| formula | symmetry | system | theory | remark | result | measured |
|---|---|---|---|---|---|---|
| InGaTe2 | P-6m2 | - | r2SCANh | - | calculated smallest direct gap 1.161 eV | - |
| HfSi₂O₆ | C222, orthorhombic | - | HSE | - | calculated smallest direct gap 6.965 eV | - |
| ordered Ge₀.₂₅Si₀.₇₅ | R3m, rhombohedral | under biaxial strain of +2% in the (0001) plane, other dimensions fixed | GW (G0W0 from PBE) | - | calculated smallest direct gap 1.304 eV | - |
| Al₂O₃ (aluminium oxide) | R3̄, rhombohedral | ε_biax = -1.5% in the (0001) plane | GGA-PBEsol | - | calculated smallest direct gap 5.982 eV | unstrained Al2O3 (α, R-3c): band gap = 8.8 eV (300 K) |
| AgAsS2 | R-3m | - | PBE+D3(BJ) | - | calculated smallest direct gap 1.106 eV | AgAsS2 (phase not stated): smallest direct gap = 2.14 eV (293 K, photoconductivity spectral maximum) |
| HfSi₄C₅ | P3m1, trigonal | - | GGA-PBE | - | calculated smallest direct gap 1.088 eV | - |
| ordered Mg₀.₅Cd₀.₂₅Zn₀.₂₅O | R3m, rhombohedral | under an applied pressure of 3 GPa | revTPSS | - | calculated smallest direct gap 1.413 eV | - |
| thortveitite-type In2Ge2O7 | C2/m | +2% uniaxial strain along [010], other dimensions held | GGA-PBEsol | - | calculated smallest direct gap 1.814 eV | unstrained In2Ge2O7 (C2/m): band gap = 4.43 eV |
| PbHg₂ZnTe₄ | Pmm2, orthorhombic | ε_biax = +1% in the (001) plane | GGA-PBEsol | - | calculated smallest direct gap 0.604 eV | - |
| Pb₅Ge₃O₈ | Cm, monoclinic | ε_biax = -1% in the (010) plane | DFT-LDA | - | calculated smallest direct gap 0.719 eV | - |
| Hg7S6Se | Imm2 | - | HSE | - | calculated smallest direct gap 0.243 eV | - |
| bridgmanite (MgSiO3) | Pnma | +1.5% uniaxial strain along [100] | HSE06@PBE | - | calculated smallest direct gap 7.741 eV | unstrained MgSiO3 (enstatite, Pbca): band gap = 8.8 eV (300 K, normal-incidence specular reflectance) |
| chalcopyrite silver gallium diselenide | - | - | r²SCAN | - | calculated smallest direct gap 0.840 eV | band gap = 1.83 eV (chalcopyrite, 300 K) |
| TlScTi2S6 | Pmm2 | - | PBE0 | - | calculated smallest direct gap 1.904 eV | - |
| Na3OCl | Pm-3m | -2% biaxial strain in the (111) plane | GW (G0W0 from PBEsol) | - | calculated smallest direct gap 4.209 eV | - |
| Sr₂HfSnO₆ | I4/m, tetragonal | ε_biax = -1.5% in the (001) plane | GGA-PBEsol | - | calculated smallest direct gap 4.372 eV | - |
| α-BiB3O6 | C2 | - | GW (G0W0 from PBE) | - | calculated smallest direct gap 6.313 eV | - |
| ordered MoS₀.₂₅Se₁.₇₅ | Cm, monoclinic | ε_[010] = +0.8%, uniaxial | GFN1-xTB (tight binding) | doubtful: it relaxed to a cell whose proportions differ from the given one's by over 8% | calculated smallest direct gap 1.060 eV | - |
| ordered Mg₀.₇₅Zn₀.₂₅O | Pm3̄m, cubic | ε_biax = +1.6% in the (001) plane | GGA-PBE | - | calculated smallest direct gap 2.996 eV | - |
| ordered Sn₀.₅Ge₀.₅S₀.₂₅Se₀.₇₅ | Pm, monoclinic | under an applied pressure of 4 GPa | PBEsol0 | - | calculated smallest direct gap 1.852 eV | - |
| MnTiO₃ (manganese(II) titanate) | R3c, rhombohedral | under an applied pressure of 8 GPa | HSEsol | - | calculated smallest direct gap 2.939 eV; largest spin moment on one atom 4.485 μB | MnTiO3 (R3c) at ambient pressure: ordered moment = 3.9 μB (for Mn, 2 K, neutron diffraction) |
| ordered Ba₀.₅Sr₀.₅TiO₃ | P4mm, tetragonal | - | GGA-PBEsol | - | calculated smallest direct gap 2.201 eV | Ba0.5Sr0.5TiO3 (alloy, Pm-3m): smallest direct gap = 3.96 eV (film, optical transmittance) |
| WMoTe4 | P-3m1 | - | rev-vdW-DF2 | - | calculated smallest direct gap 0.914 eV | - |
| Mg3Cd4HgSe8 | Pm | - | HSE06@PBE | - | calculated smallest direct gap 1.779 eV | - |
| cubic caesium antimonide | Fm3̄m, cubic | ε_[110] = +2.4%, uniaxial | GW (G0W0 from PBEsol) | - | calculated smallest direct gap 1.926 eV | unstrained Cs3Sb (alloy, Fd-3m): band gap = 1.6 eV (300 K) |
| ordered Ba₀.₅Ca₀.₅Hf₀.₅Zr₀.₅O₃ | Pmmm, orthorhombic | under an applied pressure of 9 GPa | PBE0@PBE | - | calculated smallest direct gap 6.137 eV | - |
| Na3AsS3 | R3c | - | HSE06@PBE | - | calculated smallest direct gap 3.236 eV | - |
| ordered PbS₀.₈Te₀.₂ | I4̄m2, tetragonal | - | GGA-PBEsol | - | calculated smallest direct gap 0.394 eV | - |
| CsLiCrO₄ (lithium cesium chromate) | F4̄3m, cubic | - | GW (G0W0 from PBE) | - | calculated smallest direct gap 5.910 eV | - |
| PtP₂ (platinum diphosphide) | C2/c, monoclinic | - | r²SCAN | - | calculated smallest direct gap 0.466 eV | - |
| K₃TaO₈ | I4̄2m, tetragonal | ε_biax = -1.5% in the (001) plane | WC | - | calculated smallest direct gap 3.288 eV | - |
| ordered Mg₀.₂₅Cd₀.₂₅Zn₀.₅O | Amm2, orthorhombic | ε_[100] = +2%, uniaxial | GW (G0W0 from PBE) | - | calculated smallest direct gap 1.704 eV | - |